DFT results

tetragonal MoW2 [I4/mmm, tetragonal] / PBE+SOC / calculated band-gap energy: 0.00 eV
RbNaBr2 [P4/mmm] / HSE06@PBE / calculated band-gap energy: 4.86 eV
NaCl-type strontium monosulfide, +4.5% equibiaxial strain in (111), other strain components zero / DFT (LDA) / calculated band-gap energy: 2.22 eV [experiment: unstrained SrS (face-centred cubic, Fm-3m): band gap = 4.3 eV]
tetragonal ditantalum silicide (Ta2Si) [I4/mcm, tetragonal], biaxial ε_∥ = +2%, (110) plane / DFT-PBEsol / calculated band-gap energy: 0.00 eV [experiment: unstrained Ta2Si (I4/mcm): band gap = 0 eV (metallic, no gap)]
rhombohedral Nb2W3 [R-3m, rhombohedral], in the unit cell of W3Mo2 / DFT (r2SCAN) / calculated band-gap energy: 0.00 eV
InPd [P-6m2] / DFT-PBEsol / calculated band-gap energy: 0.00 eV [experiment: InPd (B2, Pm-3m): band gap = 0 eV (a metal, no gap)]
trigonal AlB2N2P [P3m1, trigonal], biaxial ε_∥ = -1.5%, (0001) plane / DFT-PBEsol / calculated band-gap energy: 0.00 eV
In2AlN3 [P-3m1] / DFT-PBE / calculated band-gap energy: 1.22 eV
calcite calcium carbonate, biaxial ε_∥ = -0.8%, (0001) plane / DFT-PBEsol / calculated band-gap energy: 4.99 eV
alpha-molybdenum diboride [P6/mmm, hexagonal], under an applied pressure of 10 GPa / DFT (r2SCAN) / calculated band-gap energy: 0.00 eV [experiment: MoB2 (hexagonal, P6/mmm) at ambient pressure: band gap = 0 eV (metallic, no gap)]
tetragonal TiIr2W [P4/mmm, tetragonal] / DFT-PBEsol / calculated band-gap energy: 0.00 eV
monoclinic La3K2CsS6 [C2/m, monoclinic] / mBJ / calculated band-gap energy: 3.60 eV
trigonal Mo2W [P-3m1, trigonal] / DFT (r2SCAN) / calculated band-gap energy: 0.00 eV
rock-salt MgSe [Fm-3m], +3.6% shear strain between [110] and [001] / DFT (LDA) / calculated band-gap energy: 1.52 eV [experiment: unstrained MgSe (zinc blende, F-43m): band gap = 4.05 eV (300 K)]
magnesium monoxide (MgO) / GW (G0W0 from LDA) / calculated band-gap energy: 7.50 eV [experiment: band gap = 7.8 eV (direct)]
rocksalt lead monoselenide, +3% strain applied along the [001] axis / DFT (LDA) (remark: doubtful: the gap is so narrow that the bands may be crossed or inverted) / calculated band-gap energy: 0.05 eV [experiment: unstrained PbSe (Fm-3m): band gap = 0.26 eV (295 K, optical absorption edge)]